DFT results

formula	space group	case	theory	remark	result	expt.
Au2GaSb	I-42d, No. 122	-	HSE	doubtful: it includes the strain energy of another functional's geometry	enthalpy of formation -0.03 eV/atom	-
AgAuIn4	I422	-	GGA-PBEsol	-	K_0 73 GPa	-
ScZrTi2P2	I4mm	(100) surface, 5.5 Å film	HSE12s	-	computed E_gap 0.00 eV	-
ordered Cd0.375Hg0.25Zn0.375S	P3m1, No. 156	neutral Cd interstitial (Cd(i)), 48-atom supercell, elemental reference states	r²SCAN	-	formation energy 1.20 eV	-
AuAg2Sn	P4/mmm, No. 123	-	r²SCAN	-	cell parameter a 4.153 Å; c-axis length 4.383 Å	-
CsVSe3	C222_1, No. 20	(1 1 0) facet, t_film = 19.4 Å	HISS	doubtful: it includes the strain energy of another functional's geometry	E_surf 0.11 J m-2	-
chalcopyrite zinc tin diarsenide	I$\bar{4}$2d, tetragonal	Re atom occupying a Sn lattice site, 1 in 8	r²SCAN	-	substitutional energy 2.41 eV	-
Pt2B	Fddd, No. 70	neutral Pt interstitial (Pt(i)), 24 atoms per supercell	r²SCAN	-	near-Fermi-level density of states (DOS, window half-width ≈ 0.4 eV) 0.350 states/eV per atom	-
HfNbSn2S8	P3m1, No. 156	Te atom occupying a S lattice site (TeS) (site 7 of 8), 1-in-24 replacement	r²SCAN-L	doubtful: it includes the strain energy of another functional's geometry	substitutional energy 0.98 eV	-
Cs4AuHCl2	P2/m, No. 10	O atom occupying a Cl lattice site (OCl) (site 1 of 2), 1-in-8 replacement	r²SCAN	-	cell parameter a 8.504 Å; cell parameter along the b axis 4.872 Å; c-axis length 8.557 Å; average of the 6 shortest interatomic distances from the doping site 3.279 Å; volume change per atom -1.680 %	-
ScCuIn	P-62m	(10-10) surface, 12.7 Å film	vdW-DF2	doubtful: it includes the strain energy of another functional's geometry	E_surf 1.00 J m-2	-
LaIrCoO6	P312	(11-20) surface, 5.0 Å film	r²SCAN	-	magnetization M 0.56 μB/atom	-
Co2ZrSi2	I4/mmm, No. 139	As atom occupying a Si lattice site (AsSi), 1-in-10 replacement	r²SCAN	-	cell parameter a 3.721 Å; c-axis length 9.656 Å; average of the 5 shortest interatomic distances from the doping site 2.303 Å; volume change per atom 0.644 %	-
Mg2Cu	Fddd, No. 70	(0 1 0) facet, t_film = 8.9 Å	optB88-vdW	-	near-Fermi-level density of states (DOS, window half-width ≈ 0.2 eV) 0.390 states/eV per atom	-
Pd4Au3In2	C2/m, No. 12	(0 0 1) facet, t_film = 8.3 Å	WC	doubtful	near-Fermi-level density of states (DOS, window half-width ≈ 0.2 eV) 0.364 states/eV per atom	-
TiVAs	P4/nmm, No. 129	(1 0 0) facet, t_film = 7.1 Å	MS0	doubtful: it includes the strain energy of another functional's geometry	E_surf 2.13 J m-2	-
Al3NP2	P3m1	neutral P vacancy (site 1 of 4), 48-atom cell	r²SCAN	doubtful: the moment doesn't fit the electron count, so bands are partly filled on this k-mesh	total spin moment m_s of the cell 0.501 μB; largest on-site spin moment 0.027 μB	-
Ba2AgO4	I4/mmm, No. 139	(0 0 1) facet, t_film = 12.9 Å	MACE-MPA-0 (machine-learned potential)	-	E_surf 0.49 J m-2	-
ordered MgMo0.75W0.25N2	Imm2, No. 44	-	SevenNet-0 (machine-learned potential)	-	K_0 288 GPa	-
TiPt7	C2/m, No. 12	Sc atom occupying a Ti lattice site (ScTi), 1-in-4 replacement	r²SCAN	-	near-Fermi-level density of states (DOS, window half-width ≈ 0.4 eV) 0.785 states/eV per atom	-
CaScCuSe3	Cmcm	Pt substituting for Cu, 1 in 6	r²SCAN+rVV10	-	substitutional energy 1.16 eV	-
Sr2Au4Ge3As	C222	Pb substituting for Ge (4-fold site), 1 in 9	r²SCAN	-	cell parameter a 6.407 Å; cell parameter along the b axis 6.425 Å; c-axis length 10.78 Å; average of the 4 shortest interatomic distances from the doping site 2.910 Å; volume change per atom 2.215 %	-
Sc4Pd2CuGa	R-3m, No. 166	neutral Cu antisite on the Ga site (CuGa), 32-atom supercell, elemental reference states	r²SCAN+SOC	-	formation energy 0.82 eV	-
LiAlSe2 (lithium aluminum selenide)	I-42d, No. 122	-	HSE	-	computed minimum direct band gap 3.968 eV	LiAlSe2 (Pna21): band gap = 3.6 eV (powder, optical band gap)
CuTiGe	Pnma, No. 62	-	PET-MAD-S 1.6 (machine-learned potential)	-	mean atomic volume 14.4 A^3/atom	-
Ca3Au2Ga7	C2/m, No. 12	neutral Ga antisite on the Au site (GaAu), 36-atom supercell, elemental reference states	HSE	doubtful: it includes the strain energy of another functional's geometry	formation energy 0.61 eV	-
Nb2Te	P4/nmm	sheet, 1 layer	rev-vdW-DF2	-	near-Fermi-level density of states (DOS, window half-width ≈ 0.2 eV) 0.752 states/eV per atom	-
Ca4PdIn	C2/c, No. 15	(0 0 1) facet, t_film = 5.6 Å	GGA-PBEsol	-	near-Fermi-level density of states (DOS, window half-width ≈ 0.2 eV) 0.753 states/eV per atom	-
MgZn2Al2	I4/mmm, No. 139	(1 0 0) facet, t_film = 11.6 Å	HSE	-	computed E_gap 0.00 eV	-
RhNiCu2	C2/m	(010) surface, 5.1 Å film	GGA-PBEsol	-	near-Fermi-level density of states (DOS, window half-width ≈ 0.2 eV) 1.405 states/eV per atom; spin polarization near the Fermi level -51.44 %; largest on-site spin moment 0.569 μB	-
LaSn2Sb	P4/mmm, No. 123	Cd atom occupying a Sb lattice site (CdSb), 1-in-8 replacement	r²SCAN	-	near-Fermi-level density of states (DOS, window half-width ≈ 0.4 eV) 0.561 states/eV per atom	-
In6P2As3Sb	P3m1, No. 156	neutral In vacancy defect (VIn) (site 2 of 6), 36 atoms per supercell	r²SCAN	-	average outward relaxation of the first-neighbor shell around the defect 0.059 Å; maximum host-atom displacement 0.082 Å	-